First-principles data

Within PBEsol+D3(BJ), ordered In0.5Al0.5P0.5As0.5 (Pmm2) is found to have a directionally averaged hole effective mass (harmonic mean) of 0.174 m₀. Within PBEsol, BaAg2As2 (I4/mmm) is found to have a cell volume per atom of 22.5 Å³ per atom. Experimentally, BaAg2As2 (I4/mmm) has a volume of 23.02 Å³/atom (295 K, diffraction). Mg2SiO4 (Fd-3m) was studied in LDA+U (remark: doubtful), where its directionally averaged hole effective mass (harmonic mean) equals 2.447 m₀. TaNbCN (Pmm2) was studied in MACE-MPA-0 (machine-learned potential), where its cell volume per atom equals 11.4 Å³ per atom. Hf2CuAl (P4/mmm) (fixed Ti2CuAl cell) was studied in r²SCAN (remark: doubtful), where its c-axis unscreened plasma energy equals 3.657 eV and its out-of-plane (c-axis) ρλ product equals 24.49 10⁻¹⁶ Ω m². Within non-SCC DFTB (tight binding), SiO2 (Cc) (at 3 GPa) is found to have a cell volume per atom of 12.6 Å³ per atom. In the lab, SiO2 (Cc) at ambient pressure shows a volume of 14.74 Å³/atom (diffraction). Within r²SCAN, WMoC (I4_1md) is found to have a B_0 of 314 GPa. CaO (calcia) was studied in PBEsol, where its Poisson's ratio ν_H in the Hill approximation equals 0.219, its isotropic aggregate V_P equals 8.051 km/s, its polycrystalline transverse sound velocity equals 4.831 km/s and its elastic Debye temperature θ_D equals 667.4 K. Experimentally, it has a Poisson's ratio of 0.21 (lime), a longitudinal speed of sound of 7.945 km/s (lime, polycrystal, 298 K, 98% dense, ultrasonic interferometry), a transverse speed of sound of 4.928 km/s (rock salt, single crystal, 298 K, Hill average from single-crystal constants, ultrasonic pulse) and a Debye temperature of 674.9 K (rock salt, 298 K, from elastic constants, Hill average, pulse ultrasonics).